DFT results

Calculations on CaPb4Se3S2 (Cm) with PET-OMat-S (machine-learned potential) yield a mean atomic volume of 28 Å³/atom.

Calculations on tetragonal ZnAuAgCl$_{4}$ (I-4) with DFT-r2SCAN yield an electron effective mass of 0.37 m_e.

Calculations on rhombohedral Ba$_{2}$BN$_{2}$Cl (R-3m) with SG4 (remark: doubtful) yield a directionally averaged hole effective mass (harmonic mean) of 2.285 m_e.

Experiment gives unstrained TiO2 (anatase, I41/amd) a smallest direct gap of 3.98 eV (experiment quoted from earlier work). Calculations on TiO2-II (Pbcn) (-1.5% biaxial strain in the (001) plane, other dimensions held) with DFT-HSE06 yield a calculated E$_{g}$ (direct) of 4.281 eV.

Calculations on cubic PtSi$_{2}$ (Fm-3m) with DFT-HSE06 (remark: without LO-TO splitting) yield a highest-frequency Γ mode without LO–TO splitting of 310 cm⁻¹.

With DFT-HSE06, we obtain for tetragonal NbZrAs (I4/mmm) (-1.6% biaxial strain in the (001) plane) a lowest optical-branch frequency at the BZ center (negative for an imaginary mode) of 118.2 cm⁻¹.

Calculations on tetragonal AlGa$_{2}$In$_{3}$P$_{6}$ (P-4m2) with DFT-HSE06 yield a calculated energy gap of 2.1 eV.

With DFT-PBEsol, we obtain for MgGeP2 (I-42d) (+1.6% uniaxial strain along [001]) a static k value of 12.

Calculations on Nb2MoAl9 (Fmmm) with DFT-PBEsol (remark: doubtful: the cell and its end members may not have kept one structure) yield an energy relative to the composition-weighted average of NbAl$_{3}$ and MoAl$_{3}$ in their I4/mmm forms of -3.665 meV/atom.

With DFT-r2SCAN, we obtain for hexagonal Zn$_{3}$Rh$_{2}$La (P6/mmm) (-1% uniaxial strain along [1-100]) a mean atomic volume of 17 Å³/atom.

With optB86b-vdW, we obtain for monoclinic NiLiO$_{2}$ (P2$_{1}$/c) a density of states N(E) averaged over approximately E$_{F}$ ± 0.4 eV of 0.287 states/eV per atom, a near-E$_{F}$ spin polarization of 67.55 % and a largest on-site spin moment of 0.707 Bohr magnetons.

With MACE-MPA-0 (machine-learned potential), we obtain for hexagonal AuAgNa$_{2}$S$_{2}$ (P-6m2) (remark: doubtful: the cell is unstable against strain in DFT) a polycrystalline shear modulus in the Voigt-Reuss-Hill approximation of 5.36 GPa, a VRH Young's modulus of 15.35 GPa, an elastic stiffness coefficient c$_{11}$ of 80.78 GPa, an elastic stiffness coefficient c$_{12}$ of 79.23 GPa, an elastic stiffness coefficient c$_{13}$ of 16.94 GPa and an elastic stiffness coefficient c$_{33}$ of 32.26 GPa.

Calculations on hexagonal Al$_{3}$Ti$_{4}$ (P6/mmm) (+4.5% shear strain between [1-100] and [0001]) with EAM (force field) (remark: doubtful: it relaxed to a cell whose proportions differ from the given one's by over 8%) yield an E$_{strain}$ of 3.334 meV/atom and a τ of 1.425 GPa.

When AlCo2Ta (Fm-3m) is measured, the ordered moment is 0.75 μB (for Co). With WC, we obtain for Heusler AlCo$_{2}$Ta a density of states N(E) averaged over approximately E$_{F}$ ± 0.2 eV of 0.434 states/eV per atom, a Fermi velocity averaged over the Fermi surface of 2.913 10⁵ m/s, a near-E$_{F}$ spin polarization of 19.58 % and a largest on-site spin moment of 1.014 Bohr magnetons.

With DFT-PBEsol, we obtain for TlAlPAs (Cc) an electron effective mass of 0.04 m_e.

With DFT-PBEsol, we obtain for tetragonal W$_{3}$Ti$_{5}$ (P4/mmm) (remark: doubtful) a resistivity ρ at 300 K of 77 μΩ-cm.

With PET-OMAD-S (machine-learned potential), we obtain for triclinic Zn$_{2}$SiSeS$_{3}$ (P1) a lowest optical-branch frequency at the BZ center (negative for an imaginary mode) of 88.27 cm⁻¹.

Calculations on tetragonal Au$_{2}$MgGeS$_{4}$ (I-4) with SG4 (remark: doubtful: the gap is so narrow that the bands may be inverted) yield a directionally averaged hole effective mass (harmonic mean) of 0.212 m_e.

Calculations on orthorhombic ordered AlP$_{0.8}$As$_{0.2}$ (Imm2) with DFT-HSE06 yield a calculated energy gap of 2.1 eV.

Calculations on Pb2ZnSe2Te (P-3m1) (on the lattice of Pb2CdSe2Te) with PET-MAD-S 1.6 (machine-learned potential) yield a lowest optical-branch frequency at the BZ center (negative for an imaginary mode) of -62.19 cm⁻¹.

With HSE12, we obtain for AcLaTl2Se2S2 (P2/m) a calculated energy gap of 2.8 eV.

Calculations on hexagonal MoHfCN (P-6) with r2SCAN+SOC yield a mean atomic volume of 12 Å³/atom.

Calculations on SrCuSi (P63/mmc) with DFT-HSE06 yield a calculated energy gap of 0.0 eV.

Experimentally, Cu3AsS4 (phase not stated) has a longitudinal speed of sound of 5.5 km/s (298 K, ultrasound) and a transverse speed of sound of 3.3 km/s (298 K, ultrasound). With PET-OMAD-S (machine-learned potential), we obtain for Cu3AsS4 (I-42m) an elastic stiffness coefficient c$_{44}$ of 41.72 GPa, a Poisson's ratio (Voigt–Reuss–Hill average) of 0.343, a v$_{L}$ (polycrystal) of 5.123 km/s, a shear sound speed (polycrystalline) of 2.502 km/s and a Debye temperature Θ$_{D}$ from the average sound velocity of 320.6 K.